Calculated properties

Calculations on the (100) GaFrSSe surface in P1̄ (16.6 Å film) with r²SCAN yield a calculated smallest direct gap of 2.809 eV.
Calculations on the (010) ordered Mg₀.₅Cd₀.₂₅Zn₀.₂₅S surface in Cm (8.0 Å film) with HSE06 yield a calculated smallest direct gap of 3.792 eV.
With HISS+SOC, we obtain for the (100) CdBe₄Te₅ surface in I4̄m2 (6.1 Å film) a calculated smallest direct gap of 2.501 eV.
Calculations on AuScBaTe₃ in Cmcm with LDA (remark: doubtful: the gap is so narrow that the bands may be crossed or inverted) yield a calculated smallest direct gap of 0.275 eV.
With HSE06, we obtain for the (010) Sn₂SrSe₃ surface in Pmc2₁ (11.0 Å film) a calculated smallest direct gap of 1.699 eV.
Calculations on Bi₄Sb₂S₂Te₇ in P1 with LDA yield a calculated smallest direct gap of 0.217 eV.
Calculations on AlCsSe₂ in C2/c with HSEsol yield a calculated smallest direct gap of 3.623 eV and a directional harmonic mean hole mass ⟨1/m_h*⟩⁻¹ of 1.469 m0.
Calculations on CN in Pnnm with LDA yield a calculated smallest direct gap of 4.633 eV.
Calculations on A-lanthana with PBEsol+D3 yield a calculated smallest direct gap of 3.895 eV. When La2O3 (C-form, Ia-3) is measured, the optical gap is 5.6 eV (film, onset of strong absorption, UV absorption edge).
With HISS, we obtain for the (110) zircon-type scandium vanadate surface in I4₁/amd (7.2 Å film) a calculated smallest direct gap of 4.733 eV. Measurements on bulk ScVO4 (I41/amd) find an optical gap of 3.49 eV (77 K, lowest band of the luminescence excitation spectrum).
Calculations on Al₂InNP₂ in Imm2 with HSE12s yield a calculated smallest direct gap of 1.768 eV.
With r²SCAN, we obtain for the (010) GaZnNO surface in Pmc2₁ (11.2 Å film) a calculated smallest direct gap of 1.785 eV.
With HSE06, we obtain for HgCu₂SiSSe₃ in Cm a calculated smallest direct gap of 1.139 eV.
Calculations on a sheet of ZrSSe in Pmn21 (1 layer) with HSE06+D3 yield a calculated smallest direct gap of 1.597 eV.
Calculations on the (110) PbBrI surface in Pnma (10.0 Å film) with HSEsol yield a calculated smallest direct gap of 3.424 eV.
With PBEsol, we obtain for the (112̄0) Al₂BP₂As surface in P3m1 (9.2 Å film) a calculated smallest direct gap of 0.712 eV.
Calculations on the (112̄0) ordered ZnS₀.₂₅Se₀.₅Te₀.₂₅ surface in R3m (6.0 Å film) with r²SCAN yield a calculated smallest direct gap of 2.429 eV.
With r²SCAN+D4, we obtain for a sheet of Ga₅InTe₄S₂ in Cm (3 layers) a calculated smallest direct gap of 1.411 eV.
Calculations on the (010) Cu₃TiO₄ surface in Cm (5.9 Å film) with HISS yield a calculated smallest direct gap of 0.152 eV.
With HSE06, we obtain for the (100) SnPb₄Te₅ surface in I4/mmm (9.1 Å film) a calculated smallest direct gap of 1.136 eV. Experimentally, Pb0.8Sn0.2Te (alloy, Fm-3m) has a band gap of 0.21 eV (300 K, p-type, near-surface region, from extrapolation of capacitance curve, electrolyte capacitance-voltage).
With HSE12s+SOC, we obtain for a (11-20) film of ZrCaP₂ (about 9 Å thick (on the ordered crystal's own axes), with Ba for the outermost Ca) (remark: doubtful: the gap is so narrow that the bands may be crossed or inverted) a calculated smallest direct gap of 0.080 eV.
Calculations on a (11-20) film of ScKSe₂ (about 14 Å thick (on the ordered crystal's own axes), with Cs for the outermost K) with r²SCAN yield a calculated smallest direct gap of 1.780 eV.
Calculations on HfSSe in Cm with r²SCAN+D3(BJ) yield a calculated smallest direct gap of 1.105 eV.
Calculations on Li₄SeO₅ in C2/c with r²SCAN yield a calculated smallest direct gap of 3.537 eV.
With HSE06+D3, we obtain for InGaSe2 in Pmm2 a calculated smallest direct gap of 1.491 eV.
Calculations on the (100) BiAu₅S₄ surface in P1̄ (8.1 Å film) with HSE06 yield a calculated smallest direct gap of 1.625 eV.
Calculations on a sheet of SbTeBr in P3m1 (1 layer) with r²SCAN+D3(BJ) yield a calculated smallest direct gap of 2.049 eV.
Calculations on ordered CdSe₀.₆Te₀.₄ in R3m with r²SCAN yield a calculated smallest direct gap of 0.591 eV. Experiment gives CdSe0.6Te0.4 (hexagonal, P63mc) a band gap of 1.55 eV (film, optical absorption).
With r²SCAN+D3(BJ), we obtain for the (11-20) surface of ZnBi2O6 in P-31m (8.2 Å film) a calculated smallest direct gap of 1.004 eV. In experiments on ZnBi2O6 (P42/mnm), the band gap is 1.8 eV (approximate, n-type conducting).
With rVV10, we obtain for a sheet of NbSe₂IBr in P1̄ (4 layers) a calculated smallest direct gap of 0.861 eV.
With r²SCAN+SOC, we obtain for NbScN₂ in P6₃/mmc (remark: doubtful: the gap is so narrow that the bands may be crossed or inverted) a calculated smallest direct gap of 0.020 eV.
With HSE06, we obtain for AgLi₂NaI₄ in I4̄2m a calculated smallest direct gap of 4.270 eV.